| crystal | symmetry | system | functional | remark | result | experiment |
|---|---|---|---|---|---|---|
| ZrMoIr6 | P4/mmm | - | DFT (r2SCAN) | - | density 18.62 g/cm³; mean distance to the nearest neighbour 2.715 Å; lattice constant a 5.540 Å; lattice constant c 3.896 Å; mean distance from the Mo site to its 12 nearest neighbours 2.734 Å | - |
| Ba2SrWO6 | R-3 | - | r2SCANh | - | computed smallest direct gap 4.262 eV | - |
| NiC2N2S2 | C2/m | - | LDA+U | - | volume 14.7 Å³ per atom | volume 15.96 Å³/atom (2 K, diffraction) |
| Tl2HSeBr | P21/m | - | DFT (r2SCAN) | - | energy of formation -0.56 eV per atom | - |
| Ag2HfCl6 | R-3 | - | DFT (r2SCAN) | - | mean electron mass 1.37 electron masses | - |
| ZrCuAl5 | P4/mmm | - | HISS | - | density of states within about 0.2 eV of the Fermi level 0.407 states/eV per atom | - |
| HfMoSn2S8 | C2/m | at a pressure of 1 GPa | DFT-PBEsol | - | density of states within about 0.4 eV of the Fermi level 0.445 states/eV per atom | - |
| Sr3Se2Te | P-3m1 | - | DFT-PBEsol | - | bulk modulus 42 GPa | - |
| CaAlF6 | Fm-3m | uniaxial strain ∥ [111]: +0.75% | PET-MAD-S 1.6 (machine-learned potential) | - | lowest optical phonon at the zone centre (negative if imaginary) -44.72 cm⁻¹ | - |
| InGaN2 | P3m1 | at a pressure of 6 GPa | WC | - | computed smallest direct gap 0.406 eV | In0.5Ga0.5N (alloy, wurtzite, P63mc): band gap 1.75 eV (film, 295 K, optical absorption) |
| NaLiS | P4/nmm | - | DFT-PBEsol | - | lowest optical phonon at the zone centre (negative if imaginary) 138.6 cm⁻¹; mean lattice thermal conductivity at 300 K 4.273 W/(m K); lattice thermal conductivity across the c axis at 300 K 4.539 W/(m K); lattice thermal conductivity along the c axis at 300 K 3.741 W/(m K); mean lattice thermal conductivity at 300 K with a single isotope of each element 4.363 W/(m K) | - |
| KInSe2 | P-3m1 | - | PET-OMAD-S (machine-learned potential) | without LO-TO splitting | top optical phonon 195 cm⁻¹ | - |
| NaH2I | Pmmn | - | DFT (r2SCAN) | doubtful: two programs disagree under PBEsol | volume 26.5 Å³ per atom | - |
| InAl3N2As2 | P3m1 | - | SOGGA | - | energy of formation -0.25 eV per atom | - |
| Zr2TaNbGe2 | Immm | - | hybrid DFT (HSE06) | - | computed band gap 0.00 eV | - |
| LaSc2NS2 | P-3m1 | - | MACE-MPA-0 (machine-learned potential) | - | shear modulus (Hill average) 59.83 GPa; Young's modulus (Hill average) 148.8 GPa; elastic constant C11 163.8 GPa; elastic constant C12 58.77 GPa; elastic constant C13 63.79 GPa; elastic constant C33 171.5 GPa | - |
| Nb4C3 | I4/mmm | - | DFT-PBEsol | - | volume 12.4 Å³ per atom | - |
| CaBO3 | P1 | - | DFT-PBEsol | - | energy of formation -2.48 eV per atom | - |
| La4Se3S3 | Pmc2_1 | - | LAK | doubtful: it includes the strain energy of another functional's geometry | energy of formation -2.41 eV per atom | - |
| GeSi6C | R3m | at a pressure of 5 GPa | SevenNet-0 (machine-learned potential) | - | volume 17.3 Å³ per atom | - |
| Pb4Cd2S3Se3 | C2/m | uniaxial strain ∥ [010]: +1.5% | PET-OMat-S (machine-learned potential) | without LO-TO splitting | top optical phonon 198 cm⁻¹ | - |
| WMoCSi | Pmm2 | - | LDA+SOC | - | density of states within about 0.2 eV of the Fermi level 0.486 states/eV per atom; mean Fermi velocity 3.651 10⁵ m/s | - |
| Ca3GaAsO3 | P6_3/mmc | - | BLYP | - | volume 21.6 Å³ per atom | - |
| Ge3C | P-4m2 | - | optB88-vdW | - | computed band gap 0.00 eV | - |
| Al2BP3 | Imm2 | - | hybrid DFT (HSE06) | - | computed smallest direct gap 1.902 eV | - |
| BaSrGa2Si2 | P4mm | - | DFT (r2SCAN) | - | energy of formation -0.30 eV per atom | - |
| Nb3VCN2 | Immm | - | DFT-PBEsol | - | density of states within about 0.2 eV of the Fermi level 0.537 states/eV per atom; shear modulus (Hill average) 154.7 GPa; Young's modulus (Hill average) 391.9 GPa; Poisson's ratio (Hill average) 0.267; longitudinal speed of sound in a polycrystal 7.926 km/s; transverse speed of sound in a polycrystal 4.468 km/s | - |
| MoWAl | Cmcm | - | DFT (r2SCAN) | - | volume 15.4 Å³ per atom | - |
| Ga2Al2BN5 | R3m | - | DFT-PBEsol | - | volume 9.9 Å³ per atom | - |
| MoRh2Zn | P4/mmm | - | DFT-PBEsol | - | density of states within about 0.2 eV of the Fermi level 0.597 states/eV per atom; mean Fermi velocity 5.459 10⁵ m/s; shear modulus (Hill average) 116.6 GPa; Young's modulus (Hill average) 300.8 GPa; elastic constant C11 428.1 GPa; elastic constant C12 120.5 GPa | - |
| SnPtS2Se2 | P-3m1 | - | HSE06+D3(BJ) | - | computed band gap 0.56 eV | - |
| CaFeOSe | P2_1 | - | DFT (r2SCAN) | - | lattice constant a 3.900 Å; lattice constant b 5.894 Å; lattice constant c 6.831 Å; density 4.212 g/cm³; mean distance to the nearest neighbour 2.165 Å; β of the conventional cell 106.5 ° | - |